First-principles data

At the DFT (LDA) level, wurtzite BeS (-1.5% isotropic strain within the (11-20) plane) shows a volume of 14 Å^3/atom.

According to mBEEF, Ti3NbCN3 in P4/mmm has a volume of 10 Å^3/atom.

At the SCAN level, Cd2Hg2S3Se in Pmm2 shows a volume of 26 Å^3/atom.

At the r²SCAN+SOC level, Cs2NaLuF6 in Fm-3m shows a volume of 18 Å^3/atom.

At the PET-MAD-S 1.6 (machine-learned potential) level, Zr2HfN in Immm shows a volume of 18 Å^3/atom.

According to DFT-PBEsol, ordered Sr3Si0.5Ge0.5O in Imm2 (under 1.5 GPa) has a volume of 24 Å^3/atom.

At the DFT-r2SCAN level, inverse perovskite Ce3InN (remark: doubtful) shows a volume of 25 Å^3/atom.

At the DFT-PBEsol level, InSbTe4 in C2/m shows a volume of 30 Å^3/atom.

At the DFT-HSE06 level, SrMgZn2H8 in Cmmm shows a volume of 11 Å^3/atom.

At the vdW-DF3-opt1 level, cubic BaZrO3 shows a volume of 15 Å^3/atom. When it is measured, the volume is 14.73 Å³/atom (diffraction).

At the DFT (LDA) level, Sb2OS2 in Cmc21 shows a volume of 20 Å^3/atom. Experiment gives Sb2OS2 (P-1) a volume of 21.36 Å³/atom (diffraction).

At the DFT-r2SCAN level, V5Cu in Cmmm shows a volume of 13 Å^3/atom.